Benchmark for SrCu5 (P6/mmm)

Volume: calculated: GGA-PBE 16.26 Å³/atom | measured: 16.21 Å³/atom (diffraction)